{"formula": "CoCr2O4", "sg": "F-43m", "measured": "CoCr2O4 (Fd-3m): band gap 2.5 eV (single crystal, 10 K, optical conductivity onset from reflectivity)", "xc": "DFT-PBEsol", "calculated band gap [eV]": 0.00}
{"formula": "In4ScAlN6", "sg": "#156", "case": "external pressure of 15 GPa", "xc": "DFT (LDA)", "calculated band gap [eV]": 0.90}
{"formula": "SnGe3Si12", "sg": "Cm", "xc": "HSE06@PBE", "remark": "doubtful: the step to a band edge, which was taken from another method's bands, may not hold here", "calculated band gap [eV]": 0.84}
{"formula": "ZrMo5N6", "sg": "#12", "case": "+2% (010) biaxial strain", "xc": "DFT-PBEsol", "calculated band gap [eV]": 0.00}
{"formula": "AlTaO4", "sg": "#187", "xc": "DFT-PBEsol", "calculated band gap [eV]": 0.00}
{"formula": "AlB3P4", "sg": "#215", "case": "+4.5% strain applied along the [111] axis", "xc": "PW91", "calculated band gap [eV]": 0.67}
{"formula": "Al4As3PO16", "sg": "#82", "case": "+1.5% strain applied along the [001] axis", "xc": "HSE06@PBE", "calculated band gap [eV]": 6.28}
{"formula": "Ga2AlP3", "sg": "P3m1", "xc": "GW (G0W0 from PBEsol)", "calculated band gap [eV]": 2.18}
{"formula": "Cu3Pd3Sb2", "sg": "#119", "xc": "revTPSS", "calculated band gap [eV]": 0.00}
{"formula": "3R-WS2", "sg": "R3m", "measured": "optical gap 2.07 eV (3R)", "xc": "TPSS", "calculated band gap [eV]": 0.90}
{"formula": "In3AlO6", "sg": "R3", "case": "+1.6% biaxial strain in the (0001) plane", "xc": "HSE06@PBE", "calculated band gap [eV]": 2.86}
{"formula": "BaSrTi2O6", "sg": "Fm-3m", "case": "+1% biaxial strain in the (111) plane", "measured": "Ba0.5Sr0.5TiO3 (alloy, Pm-3m): optical gap 3.96 eV (film)", "xc": "DFT-PBE", "calculated band gap [eV]": 1.67}
{"formula": "GeSi2O6", "sg": "C222", "xc": "DFT-PBEsol", "calculated band gap [eV]": 4.45}
{"formula": "CdHgZnSe3", "sg": "#44", "case": "uniaxial ε_[100] = -2.25%, ε⊥ = 0", "xc": "DFT-PBEsol", "remark": "doubtful: the gap is so narrow that the bands may be crossed or inverted", "calculated band gap [eV]": 0.08}
{"formula": "TiPBr", "sg": "#156", "case": "-1.5% (0001) biaxial strain, out-of-plane dimension fixed", "xc": "LDA (VWN)", "calculated band gap [eV]": 0.89}
{"formula": "trechmannite (AgAsS2)", "case": "+2% (0001) biaxial strain", "measured": "unstrained AgAsS2 (C2/c): band gap 1.95 eV (powder, diffuse reflectance absorption edge)", "xc": "HSE06@PBE", "calculated band gap [eV]": 1.94}
{"formula": "MgCuSn2H6", "sg": "#38", "xc": "DFT-PBEsol", "calculated band gap [eV]": 0.00}
{"formula": "Hg4TeSeS2", "sg": "#8", "xc": "DFT-PBE", "calculated band gap [eV]": 0.00}
{"formula": "cubic perovskite CsMgF3", "case": "-3% strain applied along the [111] axis", "xc": "PBE+D3(BJ)", "calculated band gap [eV]": 6.86}
{"formula": "HfTi3O8", "sg": "Cmmm", "case": "+0.5% biaxial strain in the (001) plane", "xc": "DFT (LDA)", "calculated band gap [eV]": 1.92}
{"formula": "InAlGe", "sg": "#194", "xc": "r2SCAN+D3(BJ)", "remark": "doubtful: it relaxed to a cell whose proportions differ from the given one's by over 8%", "calculated band gap [eV]": 0.00}
{"formula": "Ag5In3Sb4", "sg": "Pmm2", "case": "-1.6% biaxial strain in the (001) plane", "xc": "DFT-PBEsol", "calculated band gap [eV]": 0.00}
{"formula": "SnGe2SiO8", "sg": "Pmmm", "case": "+2% uniaxial strain along [010], other dimensions held", "xc": "HSE06@PBE", "calculated band gap [eV]": 2.74}
{"formula": "Co5Ag6Au", "sg": "P3m1", "xc": "DFT-PBEsol", "remark": "doubtful", "calculated band gap [eV]": 0.00}
{"formula": "GeBi2Te4", "sg": "R-3m", "case": "at 4.5 GPa", "measured": "GeBi2Te4 (R-3m) at ambient pressure: band gap 0.2 eV (0 K)", "xc": "DFT (LDA)", "calculated band gap [eV]": 0.33}
{"formula": "HfO2", "sg": "P42/nmc", "case": "-1.2% biaxial strain in the (001) plane", "measured": "unstrained HfO2 (amorphous): band gap 5.7 eV (electron energy loss spectroscopy)", "xc": "GW (G0W0 from LDA)", "calculated band gap [eV]": 6.49}
{"formula": "InAl2P3", "sg": "I-4m2", "case": "on the lattice of InAl2As3", "xc": "HSE06@PBE", "calculated band gap [eV]": 2.29}
{"formula": "Pb2BiNbO6", "sg": "Pmm2", "case": "at 2 GPa", "xc": "DFT-PBEsol", "calculated band gap [eV]": 1.06}
{"formula": "Sr2Cu3InO7", "sg": "Pmmm", "case": "+2% uniaxial strain along [001], other dimensions held", "xc": "DFT-PBE", "calculated band gap [eV]": 0.00}
{"formula": "KMgBi", "sg": "#129", "measured": "band gap 0.02 eV (single crystal, 5.2 K, scanning tunnelling spectroscopy)", "xc": "GW (G0W0 from PBE)", "calculated band gap [eV]": 0.74}
{"formula": "ordered In0.5Al0.5N", "sg": "#156", "measured": "In0.5Al0.5N (alloy, wurtzite, P63mc): optical gap 2.56 eV (film, sputtered on sapphire, degenerate n-type 10^20-10^21 cm-3, Burstein-Moss shifted)", "xc": "HSE06@PBE", "calculated band gap [eV]": 1.24}
{"formula": "PdNiGe4", "sg": "#166", "xc": "WC", "calculated band gap [eV]": 0.00}